Computed values

Within DFT-HSE06, BaSrSiS4 [Pnma] is found to have a calculated bandgap of 3.94 eV.
cubic Ag2WO4 was studied in DFT-HSE06, where its calculated bandgap equals 3.30 eV. In the lab, it shows a band gap of 3.21 eV (powder, diffuse reflectance).